DFT-LDA predicts that CN₆O [Pnma] has a calculated minimum direct energy gap of 3.606 eV. DFT (r2SCAN) predicts that trigonal silver fulminate (AgNCO) [R-3] (at 12 GPa) has a calculated minimum direct energy gap of 3.238 eV. MVS predicts that ordered GaAs₀.₅Sb₀.₅ [P4̄m2] (+0.75% isotropic strain within the (001) plane) has a calculated minimum direct energy gap of 1.480 eV. Measurements on unstrained GaAs0.5Sb0.5 (alloy, F-43m) find a band gap of 0.81 eV. M06-2X predicts that InP [P4₂/mnm] has a calculated minimum direct energy gap of 3.854 eV. When InP (F-43m) is measured, the band gap is 1.35 eV (300 K). LAK predicts that ordered In₀.₈Ga₀.₂P₀.₂As₀.₈ [R3m] (+3% isotropic strain within the (0001) plane) has a calculated minimum direct energy gap of 0.354 eV. evGW0@r2SCAN gives Rb₂CdSnBr₆ [R3] a calculated minimum direct energy gap of 3.801 eV. DFT (PBEsol) gives In2Ga2AlSb5 [Imm2] (remark: doubtful: the gap is so narrow that the bands may be crossed or inverted) a calculated minimum direct energy gap of 0.043 eV. Hartree-Fock predicts that LiTaOsSi [F4̄3m] has a calculated minimum direct energy gap of 7.483 eV. hybrid DFT (HSE06) predicts that MgSiO₃ [C2/m] (+1.6% isotropic strain within the (001) plane) has a calculated minimum direct energy gap of 6.585 eV. Experimentally, unstrained MgSiO3 (enstatite, Pbca) has a band gap of 8.8 eV (300 K, normal-incidence specular reflectance). hybrid DFT (HSE06) gives orthorhombic LaGaO₃ [Pnma] (-0.75% isotropic strain within the (001) plane) a calculated minimum direct energy gap of 5.537 eV. Measurements on unstrained LaGaO3 (Pnma) find a band gap of 4.4 eV. r2SCAN+SOC gives Ag₂ZnSiSTe₃ [Cm] (at the lattice parameters of Ag₂CdSiSTe₃) a calculated minimum direct energy gap of 0.367 eV. HISS gives α-HgS a calculated minimum direct energy gap of 3.035 eV. In the lab, HgS (P3221) shows a band gap of 2.1 eV (red HgS). hybrid DFT (HSE06) predicts that wurtzite CdO [P6₃mc] (+1.5% isotropic strain within the (101̄0) plane) has a calculated minimum direct energy gap of 1.069 eV, a strain energy of 2.213 meV atom⁻¹ and a direction-averaged in-plane stress σ_ip (positive for tension) of 1.458 GPa. Measurements on unstrained CdO (rocksalt, Fm-3m) find a smallest direct gap of 2.3 eV (optical band gap). DD-RSH-CAM gives ordered W₀.₅Mo₀.₅Se₂ [R3m] (at the lattice parameters of WMoS₄) a calculated minimum direct energy gap of 2.079 eV. When unstrained W0.5Mo0.5Se2 (alloy, P63/mmc) is measured, the smallest direct gap is 1.56 eV (optical absorption at room temperature). TASK gives ZnO2 [Pa-3] (-4.5% biaxial strain in the (001) plane) a calculated minimum direct energy gap of 3.410 eV. DD-r2SCANH predicts that Al₄CN₂O [I4̄2m] (P = 6 GPa) has a calculated minimum direct energy gap of 4.340 eV. hybrid DFT (HSE06) gives AgLiMgO₂ [C2/m] (at the lattice parameters of KLiMgO₂) a calculated minimum direct energy gap of 1.450 eV. DFT (PBEsol) gives ordered Mg₀.₂₅Zn₀.₇₅O [Cmcm] a calculated minimum direct energy gap of 1.363 eV. Measurements on Mg0.25Zn0.75O (alloy, wurtzite, P63mc) find a band gap of 3.8 eV (film, 300 K, optical absorption). MS-PBEl predicts that CuCN [P6mm] has a calculated minimum direct energy gap of 1.484 eV. LC-ωPBE predicts that Pb₃SeTe₂ [Immm] (+1% isotropic strain within the (001) plane) has a calculated minimum direct energy gap of 4.365 eV. PBE0-1/3 predicts that SiGe [P-6m2] (-0.5% biaxial strain in the (0001) plane) has a calculated minimum direct energy gap of 2.410 eV. HISS predicts that BeZn4S4Te [R3m] (-3.6% uniaxial strain along [11-20]) has a calculated minimum direct energy gap of 1.239 eV, a strain energy of 8.383 meV atom⁻¹ and an axial stress under uniaxial loading (tensile positive) of -3.764 GPa. HISS predicts that Pb₃Sn₂Se₄Te [R3m] ([0001], [11̄00] shear strain component = +2.25%) has a calculated minimum direct energy gap of 0.596 eV. hybrid DFT (HSE06) gives tetragonal YOF [P4/nmm] a calculated minimum direct energy gap of 6.954 eV. Measurements on YOF (R-3m) find a band gap of 7.2 eV (powder).